Simulation summary

| Formula | Space group | System | measured | Theory | Remark | Theoretical band gap [eV] |
|---|---|---|---|---|---|---|
| w-BN | P63mc | +3% uniaxial strain along [0001], other dimensions held | unstrained BN (hexagonal (α-BN), P63/mmc): band gap = 6.0 eV (approximate) | PBEsol+D3(BJ) | - | 4.89 |
| Al2SeS | R3m | - | - | DFT-LDA | - | 1.18 |
| K2Hg3Ge2Se8 | C2 | - | - | HSE06@PBE | - | 1.71 |
| alpha-cristobalite-like carbon dioxide | P4_12_12 | - | - | GW (G0W0 from PBE) | - | 9.66 |
| SnGe2SiO8 | C2/m | +1% biaxial strain in the (001) plane | - | HSE06@PBE | - | 3.64 |
| GaP (gallium monophosphide) | R-3m | -0.75% (0001) biaxial strain | unstrained GaP (phase not stated): band gap = 2.34 eV (0 K value listed with Varshni parameters) | WC | - | 0.59 |
| CoNi4Si10 | I4/m | (001) plane strained biaxially by +2%, remaining dimensions unchanged | - | DFT-LDA | - | 0.00 |
| B3 aluminium arsenide | - | -4.5% (001) biaxial strain | unstrained AlAs (cubic, F-43m): band gap = 2.16 eV (indirect) | PBE0@PBE | - | 2.39 |
| YErV2O8 | I-4 | +3% (001) biaxial strain | - | HSE06 hybrid DFT | - | 4.17 |
| Ga3Al5N8 | Cm | -1.5% (001) biaxial strain | - | HSE06@PBE | - | 4.72 |
| gamma-CuI | F-43m | - | band gap = 3.0 eV | PW91 | - | 1.14 |
| NbMoCSi | R3m | -3.6% biaxial strain in the (11-20) plane, other dimensions held | - | DFT-LDA | - | 0.00 |
| MoSe2 (molybdenum(IV) selenide) | - | 2D form | - | HSEsol | - | 2.12 |
| Ti5CN4 | I4/m | - | - | GGA-PBE | - | 0.00 |
| TaMo2CN2 | P-6m2 | at the lattice parameters of TaNb2CN2 | - | GGA-PBE | - | 0.00 |
| rock-salt TaC | Fm-3m | +3% uniaxial strain along [001] | - | GGA-PBEsol | - | 0.00 |
| AuHO2 | - | 2D form | - | PBE0@PBE | - | 3.78 |
| Zn2SSe | P3m1 | +0.8% (0001) biaxial strain | - | GGA-PBEsol | - | 1.43 |
| CaCdCl4 | - | 2D form | - | HSEsol | - | 5.56 |
| SrAl4 | I4/mmm | +3% [001] uniaxial strain, lateral dimensions fixed | - | r2SCAN meta-GGA | - | 0.00 |
| tetragonal lead(II) titanate | P4mm | +1.5% strain applied along the [001] axis | - | GGA-PBEsol | - | 1.71 |
| HfZrTi2O8 | Pmm2 | - | - | GGA-PBEsol | - | 1.57 |
| orthorhombic tridymite (silicon(IV) oxide) | C222_1 | -2.4% strain applied along the [100] axis | unstrained SiO2 (phase not stated): band gap = 9.0 eV (300 K) | HSE06@PBE | - | 7.40 |
| HfTi3O8 | Immm | - | - | GGA-PBE | - | 1.95 |
| Pb2HfSnO6 | Pmm2 | - | - | HSE06 hybrid DFT | - | 3.88 |
| CuAu-I ordered InGaAs2 | - | - | Ga0.5In0.5As (alloy, F-43m): band gap = 0.75 eV | r2SCANh | - | 0.81 |
| Mo2SSe3 | P-3m1 | - | - | HSE06@PBE | - | 0.88 |
| Hf2Zr2C3N | R3m | +1.5% strain applied along the [0001] axis | - | GGA-PBE | - | 0.00 |
| Sn2WMoS8 | Pmm2 | +1.5% strain applied along the [100] axis | - | PBE+D3(BJ) | - | 0.00 |
| Cr2AlNbSe6 | R3 | (0001) plane strained biaxially by +1.5%, remaining dimensions unchanged | - | HSE06 hybrid DFT | - | 0.00 |
| Ba2ScTaO6 | Pmm2 | +3% uniaxial strain along [100] | unstrained Ba2ScTaO6 (Fm-3m): band gap = 4.66 eV (powder, diffuse reflectance) | GW (G0W0 from PBE) | - | 2.63 |
| half-Heusler ScAuSn | F-43m | - | - | GGA-PBE | doubtful: the gap is so narrow that the bands may be crossed or inverted | 0.14 |